| Compound | Symmetry | System | Theory | Remark | Result | expt. |
|---|---|---|---|---|---|---|
| 1T-NbTe2 | P-3m1 | -1.5% uniaxial strain along [1-100] | r²SCAN+D3(BJ) | - | cell parameter a 3.650 Å; c lattice constant 6.885 Å; density 7.212 g/cm3; average nearest-neighbor distance 2.787 Å; min. Nb–1NN distance 2.787 Å; distance from Nb to its farthest first-shell neighbor 2.796 Å | NbTe2 (P-3m1): a = 3.66 Å (nanostructure); unstrained NbTe2 (hexagonal): density = 7.62 g/cm³ |
| Ta5Mo2 | R-3m | - | PET-OMAD-S (machine-learned potential) | without LO-TO splitting | highest Γ-point phonon frequency 220 cm-1 | - |
| delafossite CuInO2 | R-3m | +1.5% uniaxial strain along [11-20] | HISS | - | volume 13.6 A^3/atom | unstrained CuInO2 (R-3m): volume = 13.60 Å³/atom (diffraction) |
| MgHg2Zn3Te6 | P3m1 | - | DFT-r2SCAN | - | volume 31.7 A^3/atom | - |
| monoclinic Ga₆P₃Sb₂As | Cm, #8 | - | r²SCAN+rVV10 | - | formation energy -0.34 eV atom⁻¹ | - |
| hexagonal NbPdGe | P6̄2m, #189 | - | MS-PBEl | - | volume 15.7 A^3/atom | - |
| 2H-tungsten diselenide | - | - | DFT (LDA) | - | lowest zone-center optical phonon frequency (negative if imaginary) 25.46 cm-1 | - |
| monoclinic GaAlS₂Se | Cm, #8 | -0.5% biaxial strain in the (100) plane | DFT-PBEsol | - | lowest zone-center optical phonon frequency (negative if imaginary) 82.88 cm-1; one-third of the trace of the high-frequency dielectric tensor 6.163; directionally averaged long-wavelength refractive index 2.483 | - |
| tetragonal In₂AlPSb₂ | I4̄m2, #119 | - | PET-OMAD-S (machine-learned potential) | - | elastic stiffness c44 32.34 GPa; Poisson's ratio (Hill) 0.290; empirical Vickers hardness estimate 3.723 GPa; longitudinal wave speed c_L in a polycrystal 4.090 km s⁻¹; isotropic aggregate V_S 2.223 km s⁻¹; Debye temperature Θ_D from the average sound velocity 239.1 K | - |
| cubic MgZrAuAg | F4̄3m, #216 | - | DFT-PBEsol | - | bulk elastic modulus 118 GPa | - |
| trigonal KCu₃O₂ | P3̄m1, #164 | - | DFT-PBEsol | - | bulk elastic modulus 20 GPa | - |
| hexagonal Ti₃Co₂Ag₃ | P6̄2m, #189 | on the lattice of Ti3Co2Cu3 | DFT (LDA) | - | average DOS within approximately ±0.2 eV of the Fermi level 0.653 states/eV per atom | - |
| tetragonal VTl₂F₄ | I4/mmm, #139 | - | DFT-r2SCAN | - | volume 17.1 A^3/atom | - |
| rhombohedral TiW₆ | R3̄m, #166 | - | MACE-MPA-0 (machine-learned potential) | - | elastic stiffness c44 140.9 GPa; Poisson's ratio (Hill) 0.321; longitudinal wave speed c_L in a polycrystal 5.423 km s⁻¹; isotropic aggregate V_S 2.787 km s⁻¹; Debye temperature Θ_D from the average sound velocity 368.4 K | - |
| CuBiZrS4 | Imma | - | DFT-r2SCAN | without LO-TO splitting | highest Γ-point phonon frequency 337 cm-1 | - |
| YAlO3 | Pmc21 | - | DFT-PBEsol | - | Debye temperature Θ_D from the average sound velocity 596.3 K | - |